Computed values

* C₁₄H₂₄Ge₂ in C2/m: HSE06+D3 (remark: doubtful: two programs disagree under rVV10) unit cell dimension a 14.11 angstrom
* AlBAs₂ in R3m: DFT (r2SCAN) unit cell dimension a 3.695 angstrom, c-axis lattice parameter 36.96 angstrom, density 4.277 g cm⁻³, mean nearest-neighbour (NN) spacing 2.198 angstrom
* C₁₈H₁₀Cl₂N₂ in P2₁/c: HSE06+D3 unit cell dimension a 14.83 angstrom, b lattice parameter 5.830 angstrom, c-axis lattice parameter 7.948 angstrom, density 1.604 g cm⁻³, mean nearest-neighbour (NN) spacing 1.207 angstrom, conventional-cell β 101.4 °; vs observed: a = 14.73, b = 5.803, c = 7.654 Å (single crystal, 113 K, single-crystal X-ray diffraction, on the paper's own axes)
* LaNiCuSi₂ (lanthanum nickel copper silicide) in P4/nmm: DFT (r2SCAN) unit cell dimension a 4.115 angstrom, c-axis lattice parameter 9.744 angstrom, density 6.388 g cm⁻³, mean nearest-neighbour (NN) spacing 2.536 angstrom, d_min(Cu–first shell) 2.449 angstrom, longest Cu–neighbour distance in the first coordination sphere 2.449 angstrom
* Fe₅Ge₂ (iron germanide) in Ibam, -2% (001) biaxial strain: DFT (PBEsol) unit cell dimension a 5.549 angstrom, b lattice parameter 10.91 angstrom, c-axis lattice parameter 5.388 angstrom, density 8.641 g cm⁻³, mean nearest-neighbour (NN) spacing 2.407 angstrom, d_min(Fe–first shell) 2.399 angstrom
* Co-Au-Cu-Bi compound CoAuCuBi₃ in P3̄m1, -2.4% (112̄0) biaxial strain: DFT (r2SCAN) unit cell dimension a 4.292 angstrom, c-axis lattice parameter 15.68 angstrom, density 12.26 g cm⁻³, mean nearest-neighbour (NN) spacing 2.641 angstrom, d_min(Co–first shell) 2.481 angstrom, longest Co–neighbour distance in the first coordination sphere 2.782 angstrom
* In₂Se (indium selenide) in Fmm2, at 4.5 GPa: DFT (PBEsol) unit cell dimension a 4.632 angstrom, b lattice parameter 10.95 angstrom, c-axis lattice parameter 5.371 angstrom, density 7.527 g cm⁻³, mean nearest-neighbour (NN) spacing 2.875 angstrom, d_min(In–first shell) 2.875 angstrom; vs observed: In2Se (phase not stated) at ambient pressure: density = 6.17 g/cm³
* CuTiNS in R3̄m, at 8 GPa: DFT (r2SCAN) unit cell dimension a 3.447 angstrom, c-axis lattice parameter 28.37 angstrom, density 5.375 g cm⁻³, mean nearest-neighbour (NN) spacing 2.117 angstrom, d_min(Ti–first shell) 1.979 angstrom, longest Ti–neighbour distance in the first coordination sphere 2.019 angstrom
* Ba₂SnTe₃ (barium tin telluride) in C2/c, +0.75% (001) biaxial strain: hybrid DFT (HSE06) unit cell dimension a 15.42 angstrom, b lattice parameter 7.006 angstrom, c-axis lattice parameter 9.615 angstrom, density 5.229 g cm⁻³, mean nearest-neighbour (NN) spacing 3.242 angstrom, d_min(Ba–first shell) 3.461 angstrom
* BaSb₃ (barium antimonide) in P2₁/c: DFT (r2SCAN) unit cell dimension a 7.151 angstrom, b lattice parameter 8.312 angstrom, c-axis lattice parameter 10.36 angstrom, density 5.583 g cm⁻³, mean nearest-neighbour (NN) spacing 3.030 angstrom, conventional-cell β 103.9 °
* KAgC₂N₂ in R3̄m, [11̄00] axis strained uniaxially by -1%: DFT (PBEsol) unit cell dimension a 4.152 angstrom, c-axis lattice parameter 27.92 angstrom, density 2.362 g cm⁻³, mean nearest-neighbour (NN) spacing 1.587 angstrom, d_min(Ag–first shell) 2.007 angstrom, longest Ag–neighbour distance in the first coordination sphere 2.007 angstrom; vs observed: unstrained KAgC2N2 (P-31c): density = 2.36 g/cm³ (298 K)
* C₁₄H₈Hg₂I₄S₆ in P1̄, +1.5% (001) biaxial strain: HSE06+D3 unit cell dimension a 8.248 angstrom, b lattice parameter 8.474 angstrom, c-axis lattice parameter 10.41 angstrom, density 3.237 g cm⁻³, mean nearest-neighbour (NN) spacing 1.533 angstrom, d_min(Hg–first shell) 2.539 angstrom; vs observed: C14H8Hg2I4S6 (P-1): a = 7.863, b = 8.193, c = 10.465 Å (single crystal, 100 K, single-crystal X-ray diffraction, on the paper's own axes)
* TbMnSb2 in P4/nmm, +1.2% biaxial strain in the (001) plane: DFT (PBEsol) unit cell dimension a 4.298 angstrom, c-axis lattice parameter 9.792 angstrom, density 8.397 g cm⁻³, mean nearest-neighbour (NN) spacing 2.889 angstrom, d_min(Mn–first shell) 2.668 angstrom, longest Mn–neighbour distance in the first coordination sphere 3.314 angstrom
* Bi2Te3-type In2Te3 in R-3m: r2SCAN+D3(BJ) unit cell dimension a 4.268 angstrom, c-axis lattice parameter 29.34 angstrom, density 6.593 g cm⁻³, mean nearest-neighbour (NN) spacing 2.931 angstrom, d_min(Te–first shell) 2.878 angstrom, longest Te–neighbour distance in the first coordination sphere 3.144 angstrom; vs observed: a = 4.27, c = 29.65 Å (tetradymite type, high-pressure phase); In2Te3 (sphalerite, F-43m): density = 5.8 g/cm³ (high-temperature form)
* CdTl₄P₄Se in R3m, [11̄00] axis strained uniaxially by +3.6%: DFT (r2SCAN) unit cell dimension a 4.385 angstrom, c-axis lattice parameter 52.33 angstrom, density 6.639 g cm⁻³, mean nearest-neighbour (NN) spacing 2.612 angstrom, d_min(Cd–first shell) 2.534 angstrom, longest Cd–neighbour distance in the first coordination sphere 2.703 angstrom
* Sr₃SiO in Imma, -0.5% (100) biaxial strain: hybrid DFT (HSE06) unit cell dimension a 7.124 angstrom, b lattice parameter 10.03 angstrom, c-axis lattice parameter 7.110 angstrom, density 4.013 g cm⁻³, mean nearest-neighbour (NN) spacing 2.662 angstrom, d_min(Si–first shell) 3.155 angstrom